With WC, we obtain for Co5Pd (P-3m1) (with the lattice vectors of Ir5Pd) a calculated band gap of 0.00 eV.
Calculations on Sc6YGaN8 (C2) with HSE06 yield a calculated band gap of 1.35 eV.
With MS-PBEl, we obtain for Ti3MoGe2 (P-3m1) a density of states within about 0.2 eV of the Fermi level of 0.677 states/eV per atom.
Calculations on Cr3Fe (Cmcm) (-2.4% (001) biaxial strain) with r2SCAN yield a mean in-plane stress, positive in tension of -11.13 GPa.
With SevenNet-0 (machine-learned potential), we obtain for VPt3 (Pm-3m) a formation energy of -0.46 eV/atom. Measurements on VPt3 (I4/mmm) find a formation enthalpy of -110 kJ/mol (direct synthesis calorimetry at 1473 K).
Calculations on Nb4CO2N (P4/mmm) with MACE-MPA-0 (machine-learned potential) (remark: doubtful: it relaxed to a cell whose proportions differ from the given one's by over 8%; without LO-TO splitting) yield a highest zone-center phonon frequency of 476 cm-1.
Calculations on RhSbS (Pmn21) (+0.75% axial strain in the [100] direction) with MACE-MPA-0 (machine-learned potential) yield an energy relative to the unstrained cell of 0.394 meV/atom and a uniaxial stress, positive in tension of 0.873 GPa.
With OFR2, we obtain for CoNi3Cu4 (P4mm) a volume of 10.8 Å³/atom.
Calculations on Sr2NiPt3Si4 (P-4m2) with r2SCAN yield a density of states within about 0.2 eV of the Fermi level of 0.463 states/eV per atom, a shear modulus (Hill average) of 44.32 GPa, a Young's modulus (Hill average) of 118.2 GPa, an elastic constant C11 of 182.8 GPa, an elastic constant C12 of 73.18 GPa and an elastic constant C13 of 97.22 GPa.
With r2SCAN, we obtain for C4H12Cl2CoN20 (P4nc) (P = 8 GPa) a lowest optical phonon at the zone centre (negative if imaginary) of 68.73 cm⁻¹.
With PBEsol, we obtain for Ti2MnPt2CuGa2 (P-4m2) an elastic constant C33 of 215.6 GPa, an elastic constant C44 of 95.43 GPa, a Poisson's ratio (Hill average) of 0.364, a longitudinal speed of sound in a polycrystal of 4.926 km/s, a transverse speed of sound in a polycrystal of 2.280 km/s and an elastic Debye temperature of 318.7 K.
With r2SCAN, we obtain for BaAsP2 (P-1) an elastic Debye temperature of 263.2 K.
Calculations on CaRuAs (P4/nmm) with r²SCAN+D3(BJ) yield a density of states within about 0.2 eV of the Fermi level of 0.682 states/eV per atom, a shear modulus (Hill average) of 49.08 GPa, a Young's modulus (Hill average) of 123.9 GPa, an elastic constant C11 of 184.3 GPa, an elastic constant C12 of 59.78 GPa and an elastic constant C13 of 61.83 GPa.
Calculations on SnZnO2 (P4mm) with rev-vdW-DF2 yield a formation energy of -1.29 eV/atom.
With r2SCAN, we obtain for Ca2NbBiO6 (R3) an onset of strong absorption (10 per μm) of 3.360 eV, a reflectance at 589 nm of 16.04 %, a refractive index at 589 nm of 2.336, an extinction coefficient at 589 nm of 0.000, a refractive index at 193 nm of 1.855 and an extinction coefficient at 193 nm of 1.242.
Calculations on AuZn5Ga4 (R-3m) with PBEsol yield a lowest optical phonon at the zone centre (negative if imaginary) of 30.44 cm⁻¹.
With r2SCAN, we obtain for ScNiCr2O6 (R3) (-1.2% uniaxial strain along [11-20]) a density of states within about 0.2 eV of the Fermi level of 0.439 states/eV per atom, a spin polarisation near the Fermi level of 100 %, a largest spin moment on one atom of 2.643 μB, an energy relative to the unstrained cell of 0.946 meV/atom and a uniaxial stress, positive in tension of -2.628 GPa.
With HISS, we obtain for LaRuSi2 (Cmcm) a density of states within about 0.2 eV of the Fermi level of 0.306 states/eV per atom.
With r2SCAN, we obtain for ZrRuSi (P-62m) ([1-100]–[0001] shear strain: +3.6%) a reflectance at 589 nm of 53.97 %, a refractive index at 589 nm of 4.265, an extinction coefficient at 589 nm of 3.056, a refractive index at 193 nm of 1.770 and an extinction coefficient at 193 nm of 1.807.
With PBEsol, we obtain for cadmium silicon phosphide (I-42d) ([110] axis strained by -2.4%, remaining dimensions unchanged) a mean electron effective mass of 0.33 m_e.
Calculations on face-centered cubic gold (-1.2% axial strain in the [110] direction) with PET-OMat-S (machine-learned potential) yield an energy relative to the unstrained cell of 0.111 meV/atom and a uniaxial stress, positive in tension of -0.222 GPa.
Calculations on As2SO2 (C2) (+3% biaxial strain in the (001) plane) with LMBJ yield a hole mass (harmonic mean over directions) of 1.481 m_e.
Calculations on Ti4IrCo (P4/mmm) with vdW-DF yield a density of states within about 0.2 eV of the Fermi level of 0.607 states/eV per atom and a spin polarisation near the Fermi level of 3.86 %.
With LDA, we obtain for Li2Lu2Pd2SnSi (R3m) (with the lattice vectors of Li2Lu2Pd2SiGe) a hole mass (harmonic mean over directions) of 0.254 m_e.